DFT results

PBE+D2 run on Nb₂O₅ [P2₁/m, No. 11], sheet, thickness 1 layer finished: calculated lowest direct bandgap = 2.992 eV [measured: bulk Nb2O5 (orthorhombic, Pbam): band gap 3.5 eV]
HSE06 run on AlBN₂ (112̄0) [P3m1, No. 156], film 8.6 angstroms in thickness finished: calculated lowest direct bandgap = 3.850 eV
PBE run on cubic BaF₂ (111), film 7.2 angstroms in thickness finished: calculated lowest direct bandgap = 6.078 eV [measured: bulk BaF2 (Fm-3m): smallest direct gap 11.0 eV (far-UV reflectance)]
PBE run on In₄GaAs₅ (100) [Imm2, No. 44], film 4.3 angstroms in thickness finished: calculated lowest direct bandgap = 1.594 eV [measured: In0.8Ga0.2As (alloy, zinc blende, F-43m): band gap 0.55 eV (film, 77 K, photoluminescence)]
HSE06@PBE run on SnGe2Se2Te [P3m1] finished: calculated lowest direct bandgap = 0.621 eV
HSE06 run on wurtzite CdSe [P63mc] finished: calculated lowest direct bandgap = 1.635 eV [measured: band gap 1.74 eV (300 K)]
LDA (VWN) run on WSSe [R3m, No. 160], sheet, thickness 1 layer finished: calculated lowest direct bandgap = 1.798 eV [measured: WSSe (alloy, P63/mmc): optical gap 1.77 eV (1 layer, micro-photoluminescence peak)]
PBEsol+D3(BJ) run on Tl₂O [R3̄m, No. 166], sheet, 4-layer finished: calculated lowest direct bandgap = 0.737 eV
rev-vdW-DF2 run on Sn2SSe [Amm2], sheet, 3 layers (remark: doubtful) finished: calculated lowest direct bandgap = 0.610 eV
PBE0@PBE run on YAlN2 [P3m1], (11-20) surface, 5.2 Å film finished: calculated lowest direct bandgap = 3.116 eV
HSE06@PBE run on SnPtS₄ [P2/m, No. 10], sheet, 2-layer finished: calculated lowest direct bandgap = 2.207 eV
r²SCAN run on HgZnS₂ (112̄0) [R3m, No. 160], film 7.9 angstroms in thickness finished: calculated lowest direct bandgap = 1.742 eV
PBE0@PBE run on SnGeSe2 [P21/m], sheet, 2 layers finished: calculated lowest direct bandgap = 1.970 eV
PBE run on AlGaN2 [Pca21], (100) surface, 8.2 Å film finished: calculated lowest direct bandgap = 2.108 eV
HSE06 run on chalcopyrite CuInS₂ [I4̄2d, No. 122] finished: calculated lowest direct bandgap = 1.235 eV [measured: band gap 1.5 eV (chalcopyrite)]
HSE06@PBE run on WMoS₄ [Pmmn, No. 59] finished: calculated lowest direct bandgap = 1.956 eV [measured: WMoS4 (alloy, P63/mmc): smallest direct gap 1.92 eV (80 K, reflectance)]
PBEsol+D3(BJ) run on CdAs [Pbca, No. 61] (remark: doubtful: the gap is so narrow that the bands may be crossed or inverted) finished: calculated lowest direct bandgap = 0.420 eV
WC run on BaPbSSe (112̄0) [R3m, No. 160], film 4.5 angstroms in thickness finished: calculated lowest direct bandgap = 2.486 eV
PBEsol run on SnSi2Ge3 [I-4m2], (100) surface, 4.0 Å film, hydrogen-capped finished: calculated lowest direct bandgap = 1.386 eV
PBE0@PBE run on InGaO₃ (0001) [R3̄, No. 148], film 14.1 angstroms in thickness finished: calculated lowest direct bandgap = 4.064 eV [measured: bulk InGaO3 (β-Ga2O3 type, C2/m): band gap 3.3 eV (approximate)]
GLLB-SC run on Ga₂AsN (010) [Cm, No. 8], film 16.0 angstroms in thickness finished: calculated lowest direct bandgap = 1.989 eV
revPBE+D3 run on rutile GeO₂ (110) [P4₂/mnm, No. 136], film 9.4 angstroms in thickness finished: calculated lowest direct bandgap = 1.243 eV [measured: bulk GeO2 (rutile, P42/mnm): band gap 4.68 eV (10 K, optical absorption)]
PBE run on In₂Al₃Sb₅ (112̄0) [R3m, No. 160], film 4.5 angstroms in thickness finished: calculated lowest direct bandgap = 1.400 eV
HSE06 run on ZrHfO₄ (100) [I4̄m2, No. 119], film 6.0 angstroms in thickness finished: calculated lowest direct bandgap = 5.502 eV
SCAN run on rhombohedral Al₄C₃ (112̄0), film 8.3 angstroms in thickness finished: calculated lowest direct bandgap = 1.381 eV
PBE run on Y2Ni2BiSb [R3m], (11-20) surface, 9.1 Å film (remark: doubtful: the gap is so narrow that the bands may be crossed or inverted) finished: calculated lowest direct bandgap = 0.096 eV
vdW-DF-cx run on MoSSe [P-3m1] finished: calculated lowest direct bandgap = 1.050 eV
r²SCAN run on MgZnO2 [R3m], (11-20) surface, 6.5 Å film finished: calculated lowest direct bandgap = 2.610 eV [measured: MgZnO2 (alloy, P63mc): band gap 4.5 eV (film)]
LDA run on Mo₂S₃Te [Cm, No. 8] finished: calculated lowest direct bandgap = 1.230 eV
PBE+D3(BJ) run on NaNbCl₆ [P2₁/c, No. 14] finished: calculated lowest direct bandgap = 2.256 eV
LDA run on W₂MoS₃Se₃ [Cm, No. 8] finished: calculated lowest direct bandgap = 1.361 eV
HSE06@PBE run on HfZrS₄ [C2/m, No. 12], sheet, 2-layer finished: calculated lowest direct bandgap = 2.135 eV